First-principles data

compound; symmetry; case; method; computed band gap [eV]; observed
rhombohedral Ac₄FeGa₃O₁₂; R3̄c; -; r2SCAN+U; 2.7; -
SrCaNCl; Imma; -; HSE06; 2.5; -
orthorhombic BiAlS₃; Ama2; -; HSE06; 2.6; -
monoclinic ordered Sn₀.₁Ge₀.₉; P2₁; start: HSE06; GW (G0W0 from HSE06); 0.4; Sn0.1Ge0.9 (alloy, Fd-3m): smallest direct gap = 0.53 eV (film, 59 nm, 82 K, photovoltage spectroscopy)
MgMnV2O8; C2/m; -; r2SCAN+U; 2.2; -
K2BaSiTe4; P-421c; -; HSE06; 2.0; -
monoclinic Cs₂RbCuWTeS₄; P2₁/m; -; PBEsol; 0.9; -
monoclinic ordered Zn₂Ge₀.₇₅Si₀.₂₅O₄; P2; -; evGW0; 4.8; -
rhombohedral Cd₃(OH)BrCl₄; R3̄m; -; HSE06+D3; 2.2; -
CsGaSe₂-mC64; C2/c; -; HSE06; 2.9; -
tetragonal CuBe₂GaTe₄; I4̄2m; -; HSE06+D3; 1.5; -
K2Si2O5; Cmme; -; HSE06; 6.0; -